Ba3CdTa2O9 (P-3m1): theory against experiment

Lattice constant c. In the lab it is 7.21 Å (powder XRD). Calculations give 7.268 Å with HSE06 and 7.358 Å with GGA-PBE.

Lattice constant a. Experiment gives 5.88 Å (powder XRD) and 5.871 Å (powder XRD). Calculations give 5.879 Å with HSE06 and 5.95 Å with GGA-PBE.